crystal	space group	system	measured	method	result
LuNb2Al4	I4/mmm	+3% biaxial strain in the (001) plane	-	r2SCAN meta-GGA	a-axis length 7.031 Å; c 5.336 Å; theoretical density 5.902 g cm⁻³; average nearest-neighbor distance 2.753 Å; shortest Lu–X distance (X in the first shell) 3.047 Å; longest Lu bond length in the first coordination shell 3.760 Å
Ni2Cu2Al3	I4mm	+1.2% biaxial strain in the (001) plane	-	r2SCAN meta-GGA	a-axis length 2.955 Å; c 19.47 Å; theoretical density 6.357 g cm⁻³; average nearest-neighbor distance 2.483 Å; shortest Al–X distance (X in the first shell) 2.425 Å; longest Al bond length in the first coordination shell 2.997 Å
Ir3Fe	I4/mmm, No. 139	-	Ir3Fe (chengdeite, Pm-3m): density = 19.3 g/cm³ (X-ray density)	r2SCAN meta-GGA	a-axis length 3.812 Å; c 7.589 Å; theoretical density 19.05 g cm⁻³; average nearest-neighbor distance 2.689 Å
Ga4Zr3	Immm, No. 71	under biaxial strain of +1% in the (001) plane	-	r2SCAN meta-GGA	a-axis length 3.860 Å; unit-cell edge length b 3.949 Å; c 17.38 Å; theoretical density 6.927 g cm⁻³; average nearest-neighbor distance 2.593 Å; shortest Zr–X distance (X in the first shell) 2.795 Å
Sn2Y	Cmcm, No. 63	under biaxial strain of +2.4% in the (001) plane	Sn2Y (Cmcm): a = 4.398, b = 16.32, c = 4.304 Å (on the paper's own axes)	r2SCAN meta-GGA	a-axis length 4.510 Å; unit-cell edge length b 17.00 Å; c 4.252 Å; theoretical density 6.646 g cm⁻³; average nearest-neighbor distance 3.075 Å; shortest Y–X distance (X in the first shell) 3.178 Å
K3AuSn4	Pmmn	at 2 GPa	-	HSE06 hybrid DFT	a-axis length 6.851 Å; unit-cell edge length b 12.01 Å; c 6.503 Å; theoretical density 4.899 g cm⁻³; average nearest-neighbor distance 2.989 Å; shortest Sn–X distance (X in the first shell) 2.771 Å
SnPdTeSe3	P21, No. 4	+2% strain applied along the [010] axis	-	r2SCAN meta-GGA	a-axis length 6.543 Å; unit-cell edge length b 6.279 Å; c 7.855 Å; theoretical density 6.072 g cm⁻³; average nearest-neighbor distance 2.554 Å; shortest Pd–X distance (X in the first shell) 2.467 Å
CuAg	R-3m, No. 166	+0.75% strain applied along the [0001] axis	unstrained CuAg (amorphous): density = 9.75 g/cm³ (metallic glass)	r2SCAN meta-GGA	a-axis length 2.772 Å; c 13.20 Å; theoretical density 9.728 g cm⁻³; average nearest-neighbor distance 2.720 Å; shortest Ag–X distance (X in the first shell) 2.720 Å; longest Ag bond length in the first coordination shell 2.772 Å
WTaS5	C2/c, No. 15	pressure: 1.5 GPa	-	r2SCAN meta-GGA	a-axis length 10.07 Å; unit-cell edge length b 7.370 Å; c 8.657 Å; theoretical density 5.894 g cm⁻³; average nearest-neighbor distance 2.324 Å; shortest S–X distance (X in the first shell) 2.307 Å
LaPtAu2	C2/c	+2.4% uniaxial strain along [100]	-	r2SCAN meta-GGA	a-axis length 5.472 Å; unit-cell edge length b 13.69 Å; c 5.313 Å; theoretical density 13.87 g cm⁻³; average nearest-neighbor distance 2.810 Å; shortest Pt–X distance (X in the first shell) 2.746 Å
ZrScMg	I4mm, No. 107	-	-	r2SCAN meta-GGA	a-axis length 3.254 Å; c 13.28 Å; theoretical density 3.790 g cm⁻³; average nearest-neighbor distance 3.150 Å
W2Ta2S7Te	P3m1, No. 156	-	-	r2SCAN+D3(BJ)	a-axis length 3.289 Å; c 25.06 Å; theoretical density 7.653 g cm⁻³; average nearest-neighbor distance 2.464 Å